Relaxed structures from a DFT study of Ag on Cd's site in CdSe (P63mc)

They can include metastable forms and reference structures, such as a clean host or a free molecule. Learned potentials proposed many of the starting structures, and made any amorphous part.

The host's own cell (CdSe), relaxed in HSE06 with the lattice held:
{"group": "P6_3mc", "cell": {"a": 4.316, "c": 7.043}, "sites": [["Cd", "2b", "1/3", "2/3", 0.0005], ["Se", "2b", "1/3", "2/3", 0.3763]]}

The host's own cell (CdSe), relaxed in DD-RSH-CAM with the lattice held:
{"group": "P6_3mc", "cell": {"a": 4.316, "c": 7.043}, "sites": [["Cd", "2b", "1/3", "2/3", 0.0005], ["Se", "2b", "1/3", "2/3", 0.3763]]}
